Computed values

As measured, SrSe (Fm-3m) has a bulk modulus of 43 GPa (rock-salt). DFT (PBE) predicts that NaCl-type SrSe has a bulk modulus of 41 GPa.
Experiment gives CaAl2Si2O7(OH)2·H2O (Cmcm) a formation enthalpy of -4858.5 kJ/mol for CaAl2Si2O8(H2O)2 (lawsonite). vdW-DF3-opt2 gives lawsonite (CaAl2Si2O7(OH)2·H2O) (space group No. 63) a formation energy of -2.52 eV per atom.
As measured, Tl3AsS4 (Pnma) has a volume of 27.39 Å³/atom (diffraction). revTPSS gives Tl3AsS4 (space group No. 62) a volume of 27.7 Å³ per atom.
DFT (r2SCAN) predicts that spinel-type K2HgC4N4 has an isotropic shear modulus of 2.81 GPa, an isotropic Young's modulus of 7.99 GPa, an isotropic Poisson's ratio of 0.421, an elastic constant C11 of 22.0 GPa, an elastic constant C12 of 14.4 GPa and an elastic constant C13 of 14.4 GPa.
DD-r2SCANH with spin-orbit coupling gives BaKB5O9 (space group No. 14) (on the r2SCAN structure) a calculated band gap of 9.08 eV.
Experimentally, NdVO4 (I41/amd) has a highest zone-centre phonon of 871 cm⁻¹ (zircon, single crystal, 298 K, A1g, highest Raman-active mode). optB86b-vdW gives NdVO4 (space group I41/amd) (remark: without LO-TO splitting) a highest zone-center phonon of 874 cm⁻¹.
HSEsol predicts that alpha-Ti3SiC2 has a magnetic moment of 0.00 μB per atom.
As measured, Tl2O3 (Ia-3) has a volume of 14.65 Å³/atom (diffraction). RPBE gives cubic Tl2O3 a volume of 16.1 Å³ per atom.
r2SCAN+D3 predicts that W18O49 (space group No. 10) has a magnetic moment of 0.00 μB per atom.
r2SCAN+rVV10 predicts that double perovskite NbInCa2O6 has a lattice constant a of 5.495 Å, a lattice constant b of 5.710 Å, a lattice constant c of 9.630 Å and a cell angle β of 124.97 degrees.
In experiments on Ba5Nb4O15 (P-3m1), a = 5.79, c = 11.75 Å (Ba5Ta4O15 type). rev-vdW-DF2 predicts that Ba5Nb4O15 (space group P-3m1) has a lattice constant a of 5.805 Å and a lattice constant c of 11.797 Å.
When ICl (P21/c) is measured, the volume is 35.72 Å³/atom (diffraction). DFT (r2SCAN) predicts that ICl (space group P21/c) has a volume of 37.3 Å³ per atom.
In the lab, Ca4Al6WO16 (sodalite type) shows a bulk modulus of 59 GPa. HSE06+D3 predicts that Ca4Al6WO16 (space group I-43m) (remark: D3 may have made this false) has a bulk modulus of 92 GPa.
DFT (r2SCAN) gives marcasite-type RuAs2 a formation energy of -0.45 eV per atom.
Measurements on NiNaO2 (C2/m) find a bulk modulus of 119.6 GPa (monoclinic Jahn-Teller distorted layered, 290 K, high-pressure neutron powder diffraction). r2SCAN0 predicts that monoclinic NiNaO2 has a bulk modulus of 137 GPa.
DFT (r2SCAN) predicts that V4O7 (space group No. 2) has a spin moment of V of 1.28 μB.